According to HSEsol, cesium rubidium lithium phosphide (Cs3RbLi2P2) [Pm] (-3% uniaxial strain along [100]) has a calculated lowest direct band-gap energy E_dir of 1.541 eV. At the GW (G0W0 from PBE) level, ScAlN2 [R3m] shows a calculated lowest direct band-gap energy E_dir of 4.280 eV. At the DD-RSH-CAM level, CsPH2 [Imm2] shows a calculated lowest direct band-gap energy E_dir of 4.097 eV. According to HSEsol, Ba3AsCl3 [Pm-3m] (on the lattice of Sr3AsCl3) has a calculated lowest direct band-gap energy E_dir of 0.965 eV. At the r2SCAN meta-GGA level, ordered Sn0.25Si0.75 [Pmmn] shows a calculated lowest direct band-gap energy E_dir of 0.608 eV. According to TM, RhAsSe [P213] (on the lattice of RhAsTe) has a calculated lowest direct band-gap energy E_dir of 1.253 eV. At the HSE06 hybrid DFT level, indium aluminum nitride (InAl2N3) [I-4m2] (+1% biaxial strain in the (001) plane, other dimensions held) shows a calculated lowest direct band-gap energy E_dir of 2.840 eV. According to HSE06 hybrid DFT, B3 beryllium selenide (+0.8% biaxial strain in the (110) plane) has a calculated lowest direct band-gap energy E_dir of 5.214 eV. Measurements on unstrained BeSe (zincblende, F-43m) find a smallest direct gap of 5.5 eV (direct gap at zone centre). According to HSE12, ordered Si0.5Ge2.5N4 [Cc] has a calculated lowest direct band-gap energy E_dir of 4.982 eV. At the HSE12 level, PbSi4C3Ge2 [Cm] (remark: doubtful) shows a calculated lowest direct band-gap energy E_dir of 0.619 eV. According to DFT-LDA, AuBO2 [C2/c] has a calculated lowest direct band-gap energy E_dir of 1.728 eV. According to r2SCAN meta-GGA, Rb4ClBr3 [Pm-3m] (+1.2% uniaxial strain along [110]) has a calculated lowest direct band-gap energy E_dir of 4.986 eV. At the HSE06 hybrid DFT level, ordered BaS0.5Te0.5 [R-3m] shows a calculated lowest direct band-gap energy E_dir of 2.725 eV. At the r2SCAN+D3(BJ) level, calcia shows a calculated lowest direct band-gap energy E_dir of 4.567 eV. In experiments on CaO (Fm-3m), the smallest direct gap is 7.08 eV (assigned to Γ though others put the least direct gap at X, at an unstated temperature). According to HISS, RbLiTeCl6 [P312] has a calculated lowest direct band-gap energy E_dir of 4.283 eV, an arithmetic mean of the Voigt and Reuss shear moduli of 5.84 GPa, a Young's modulus (Voigt–Reuss–Hill average) of 15.25 GPa, a second-order elastic constant C11 of 24.66 GPa, a second-order elastic constant C12 of 10.68 GPa and a second-order elastic constant C13 of 8.59 GPa. At the HSE06 hybrid DFT level, 8H-silicon carbide shows a calculated lowest direct band-gap energy E_dir of 3.853 eV. Experimentally, SiC (3C, F-43m) has a smallest direct gap of 6.0 eV (298 K). According to mBJ, ordered Mg0.4Zn0.6O [R-3m] has a calculated lowest direct band-gap energy E_dir of 4.008 eV. As measured, Mg0.4Zn0.6O (alloy, wurtzite, P63mc) has an optical gap of 4.35 eV (film, 298 K, approximate, excitonic absorption edge, barrier layers, optical transmittance). At the r2SCAN meta-GGA level, CaHOBr [P63mc] (on the lattice of SrHOBr) shows a calculated lowest direct band-gap energy E_dir of 4.751 eV. According to HSE06 hybrid DFT, lutetium scandium tungsten oxide (Lu5ScWO12) [P1] has a calculated lowest direct band-gap energy E_dir of 4.499 eV. According to r2SCAN+D3(BJ), YPSe4 [P-1] has a calculated lowest direct band-gap energy E_dir of 1.570 eV. According to DFT (PBEsol), cesium potassium sulfide (CsKS) [R-3m] has a calculated lowest direct band-gap energy E_dir of 2.421 eV. According to r2SCAN meta-GGA, rubidium iridium sulfide (RbIrS2) [R-3m] has a calculated lowest direct band-gap energy E_dir of 1.643 eV. At the HSEsol level, AgH2N [P-421m] shows a calculated lowest direct band-gap energy E_dir of 1.244 eV. According to DFT (PBEsol), barium strontium calcium oxide (Ba2SrCaO4) [P2/m] (+5.4% shear strain between [100] and [010]) has a calculated lowest direct band-gap energy E_dir of 2.193 eV. At the QSGW level, BaAsO3 [Fm-3m] shows a calculated lowest direct band-gap energy E_dir of 3.412 eV. According to B3PW91, gallium aluminum arsenide (GaAl2As3) [Imm2] (at 4 GPa) has a calculated lowest direct band-gap energy E_dir of 2.859 eV. At the RS-DDH level, gallium(II) sulfide [Pnnm] (+2% uniaxial strain along [100]) shows a calculated lowest direct band-gap energy E_dir of 2.962 eV. When unstrained GaS (phase not stated) is measured, the smallest direct gap is 3.05 eV (single crystal, 77 K). At the MS1 level, ordered In0.5Al0.5Te [Cm] shows a calculated lowest direct band-gap energy E_dir of 0.464 eV. According to HSE06 hybrid DFT, sodium silver bromide (NaAg4Br5) [I4/mmm] (+1.6% biaxial strain in the (001) plane) has a calculated lowest direct band-gap energy E_dir of 3.475 eV, an energy relative to the unstrained structure of 1.721 meV atom⁻¹ and a mean in-plane stress σ∥ (positive = tensile) of 0.653 GPa. According to HSE06 hybrid DFT, HgZn3STe3 [R3m] has a calculated lowest direct band-gap energy E_dir of 0.529 eV. According to evGW0@PBEsol, copper(I) tetracyanoborate [P-43m] (-1.5% uniaxial strain along [001]) has a calculated lowest direct band-gap energy E_dir of 5.896 eV. According to DFT (PBEsol), ordered Ga0.25Al0.75N [P-4m2] has a calculated lowest direct band-gap energy E_dir of 3.248 eV. Measurements on Ga0.25Al0.75N (alloy, wurtzite, P63mc) find a band gap of 5.25 eV (film, 300 K, deep-UV photoluminescence).